- Ag3Nb7O19 (P63/m): r²SCAN+rVV10 ΔEf -2.48 eV atom⁻¹
- AgCd2InS4 (Pmn21): r2SCAN ΔEf -0.69 eV atom⁻¹
- pseudobrookite-type cobalt dititanate: r²SCAN+U with independent particles and r²SCAN+U's gap, at 589 nm refractive-index anisotropy Δn at 589 nm (when below the direct energy gap) 0.157, refractive index n at 589 nm (below the direct band gap) 2.46
- Sb2Te2S (R-3m): TASK TASK-calculated energy separation between the lowest direct gap and the fundamental gap 0.00 eV
- Sc5Ge4 (Pnma), no spin: r2SCAN mean atomic volume 19.8 Å3/atom
- cubic gallium phosphide: r²SCAN+rVV10 mean atomic volume 20.1 Å3/atom; vs expt.: volume = 20.24 Å³/atom (diffraction)
- zinc silicate-III (Pnma): r²SCAN+rVV10 net magnetization 0.00 μB/atom
- ZnCuAgSiTe4 (I-4): strained cells' stresses (r²SCAN+rVV10) longitudinal elastic stiffness given to AMSET 83 GPa
- RbSb (P212121), temperature: 600, carriers: holes, doping: 19: r2SCAN AMSET hole mobility along the second-best axis at 600 K 1 cm²/Vs, POP share of the total hole scattering rate at 600 K (pure crystal) 96 %, inverse hole lifetime due to polar phonons in the impurity-free crystal at 600 K 471.9 per ps, hole drift mobility μ computed using AMSET at a carrier density of 10¹⁹ cm⁻³ and 600 K 2 cm²/Vs, p-type conductivity at p = 10¹⁹ cm⁻³ and 600 K (AMSET) 4 S/cm, maximum p-type power factor along the best axis at 600 K from AMSET 9.9 μW/(cm K²)
- Hf5Si3N (P63/mcm): r2SCAN rms electron velocity at the Fermi level 4.08 10⁵ m/s, plasma frequency along the a axis 2.39 eV, ħω_p,b 2.39 eV, c-axis plasma frequency 3.48 eV
- InS (P63/mmc): TASK TASK-calculated energy separation between the lowest direct gap and the fundamental gap 0.00 eV
- (013)-oriented NbI2Cl2 surface (Immm): r²SCAN+rVV10 surface energy 0.16 J m⁻²